Calculations on ordered Ba₀.₅Ca₀.₅F₂ [P4/mmm] (+1% isotropic strain within the (001) plane) with DFT-r2SCAN yield a V/N of 16.7 A^3/atom.
With DFT (LDA), we obtain for MgMnO2 [R-3m] (remark: not the ground state) a V/N of 9.8 A^3/atom.
With DFT-r2SCAN, we obtain for GaP (gallium monophosphide) a V/N of 20.6 A^3/atom. Measurements on it find a volume of 20.24 Å³/atom (diffraction).
Calculations on stishovite (SiO2) [P42/mnm] with DFT-PBE yield a V/N of 8.0 A^3/atom. When it is measured, the volume is 7.77 Å³/atom (300 K, diffraction).
With vdW-DF, we obtain for Cr₂Fe₂C [P4/mmm] (remark: doubtful) a V/N of 10.7 A^3/atom.
Calculations on HfZr3Se8 [P-4m2] with DFT-PBE yield a V/N of 24.2 A^3/atom.
Calculations on Fe₂PtNi₂ [R3̄m] with DFT-PBEsol yield a V/N of 12.0 A^3/atom.
Calculations on NbNiGe2Si2 [C2] with DFT-PBEsol yield a V/N of 14.6 A^3/atom.
With PBE+D3(BJ), we obtain for ordered ZnS₀.₅Se₀.₅ [P4̄m2] (uniaxial [100] strain of -1.5%) a V/N of 20.8 A^3/atom.
Calculations on Ba2ZrNbO6 [P4/mmm] with AM05 yield a V/N of 14.2 A^3/atom.
With PBE+U, we obtain for GdPr₂Ni₉ [R3̄m] a V/N of 15.0 A^3/atom.
Calculations on TaSbO₅ [Amm2] (uniaxial [010] strain of -1.6%) with DFT-PBEsol yield a V/N of 13.7 A^3/atom.
Calculations on PbGe₅C₂ [P3m1] (at 1.5 GPa) with rev-vdW-DF2 yield a V/N of 18.5 A^3/atom.
Calculations on Ni₃B (trinickel boride) [Pnma] with PET-OMat-S (machine-learned potential) yield a V/N of 9.4 A^3/atom. Experiment gives it a volume of 9.48 Å³/atom (293 K, diffraction).
Calculations on ordered Sn₀.₅Ge₂.₅N₄ [R3̄m] (at 2 GPa) with PET-MAD-S 1.6 (machine-learned potential) yield a V/N of 10.4 A^3/atom.
With DFT-PBE, we obtain for ordered Hf₀.₅Ti₀.₅O₂ [I4̄m2] a V/N of 13.0 A^3/atom.
Calculations on Ga₄P₂AsSb [I4̄] (-0.8% isotropic strain within the (110) plane) with GFN1-xTB (tight binding) yield a V/N of 24.0 A^3/atom.
With PBE+U, we obtain for Mg₂Mn₂OF₆ [Fd3̄m] a V/N of 11.8 A^3/atom.
With DFT-r2SCAN, we obtain for AuCuSn2 [Pnnm] (+1% uniaxial strain along [010]) a V/N of 20.9 A^3/atom.
With DFT-r2SCAN, we obtain for SnSi5C6 [C2] (+1.6% biaxial strain in the (100) plane) a V/N of 11.4 A^3/atom.
With DFT-PBE, we obtain for Cu₄OS [P4̄3m] a V/N of 16.3 A^3/atom.
With DFT-PBE, we obtain for LaAgOS (lanthanum silver oxysulfide) [P4/nmm] a V/N of 19.2 A^3/atom. When it is measured, the volume is 18.74 Å³/atom (diffraction).
With PBE+D3(BJ), we obtain for NbW3Se8 [Imm2] (-4.5% uniaxial strain along [001]) a V/N of 19.5 A^3/atom.
With MEAM (force field), we obtain for FeCo₄ [I4/mmm] a V/N of 11.3 A^3/atom.
Calculations on NbVO₅ [Cm] (+2.4% isotropic strain within the (010) plane) with MACE-MPA-0 (machine-learned potential) yield a V/N of 14.1 A^3/atom.
Calculations on cubic perovskite lanthanum iron oxide with DFT-PBE yield a V/N of 11.6 A^3/atom. Measurements on LaFeO3 (Pnma) find a volume of 12.11 Å³/atom (diffraction).
With DFT-PBEsol, we obtain for MnFeCoNi [Pmmm] a V/N of 11.4 A^3/atom.
Calculations on CoFe₂O₄ (cobalt ferrite) [Fd3̄m] (at 5 GPa) with rigid-ion Morse (force field) yield a V/N of 10.0 A^3/atom.
With revTPSS, we obtain for In4GaSc3N8 [P3m1] a V/N of 14.9 A^3/atom.
Calculations on GaAl₂Sb₃ [I4̄m2] with DFT-PBEsol yield a V/N of 29.1 A^3/atom.
With PET-OMat-S (machine-learned potential), we obtain for tetragonal lithium indate (+1.2% isotropic strain within the (001) plane) a V/N of 11.5 A^3/atom.
With GFN1-xTB (tight binding), we obtain for Ga5SbAs6 [Pmm2] a V/N of 24.9 A^3/atom.